formula & symmetry & method & remark & formation energy [eV per atom] & measured \\
\hline
HfTiNbGe & P4mm & rVV10 & doubtful: it includes the strain energy of another functional's geometry & -0.30 & - \\
Hg$_2$CdTe$_3$ & Imm2 & mBEEF & - & -0.35 & - \\
InGa$_2$AsP$_2$ & I$\bar{4}$m2 & HSE06 hybrid DFT & doubtful: it includes the strain energy of another functional's geometry & -0.42 & - \\
antifluorite Be$_2$Si & - & HSE06 hybrid DFT & - & 0.25 & - \\
MoRuCu & I4mm & PET-MAD-S 1.6 (machine-learned potential) & - & 0.17 & - \\
In$_3$GaN$_3$Sb & Cm & DFT (PBEsol) & - & 0.15 & - \\
NbRuC & P3m1 & optB88-vdW & doubtful: it includes the strain energy of another functional's geometry & -0.08 & - \\
Ge$_3$C & P6$_3$mc & r2SCAN+rVV10 & - & 0.56 & - \\
Y2Ag2ZnHgGa4 & C222 & PET-OMat-S (machine-learned potential) & - & -0.37 & - \\
ZrTiNi$_6$ & Cmmm & AM05 & doubtful: it includes the strain energy of another functional's geometry & -0.41 & - \\
Y2IrAuC & P4/mmm & DFT-LDA & - & -0.72 & - \\
MgTaCu2 & P4/mmm & LAK & - & 0.07 & - \\
Ge$_5$S$_2$Se$_6$Te$_2$ & P3m1 & optB88-vdW & doubtful: it includes the strain energy of another functional's geometry & -0.13 & - \\
Ti$_2$AuC & R$\bar{3}$m & WC & doubtful: it includes the strain energy of another functional's geometry & -0.71 & - \\
KNaSr$_2$Br$_6$ & R3 & HSE06 hybrid DFT & - & -2.15 & - \\
YNi$_2$Ge & R$\bar{3}$m & TPSS & - & -0.58 & - \\
LiRhO$_2$ & R3m & DFT (PBEsol) & - & -1.21 & - \\
BaPdAgZn & R3m & HSE06 hybrid DFT & - & -0.46 & - \\
Sc$_3$InAlN$_5$ & Imm2 & HSE06 hybrid DFT & - & -1.38 & - \\
SnGeSe$_2$ & Cm & vdW-DF-cx & - & -0.41 & - \\
TiRu$_4$Zn$_2$Ge & P4/mmm & PET-OMat-S (machine-learned potential) & - & -0.24 & - \\
SrScPt2Zn & I-4m2 & DFT-LDA & doubtful: it includes the strain energy of another functional's geometry & -0.84 & - \\
LiHfPtAl & F$\bar{4}$3m & r2SCAN+rVV10 & - & -0.96 & - \\
BaO$_4$I$_2$ & Ccce & r2SCAN meta-GGA & - & -1.10 & - \\
InZn2 & R-3m & DFT-LDA & - & 0.32 & - \\
ilmenite-type lithium metatantalate & - & DFT (PBEsol) & - & -2.72 & LiTaO3 (rhombohedral, R3c): formation enthalpy = -1416 kJ/mol (powder, 298 K, oxide melt solution calorimetry with thermochemical cycle) \\
Sc$_3$Ag$_2$Ir & P$\bar{3}$m1 & PET-OMAD-S (machine-learned potential) & - & -0.56 & - \\
KRbHgTe & F-43m & HSE06 hybrid DFT & - & -0.83 & - \\
Mg$_2$CdHgZnS$_5$ & Cm & BLYP+D3(BJ) & - & -1.24 & - \\
Pt$_2$Cu$_3$Al$_3$ & P$\bar{6}$2m & optB88-vdW & - & -0.55 & - \\
YCuZn & C2/m & MACE-MPA-0 (machine-learned potential) & - & -0.34 & - \\
Co$_2$InGe$_2$ & P$\bar{3}$m1 & DFT-LDA & - & -0.07 & - \\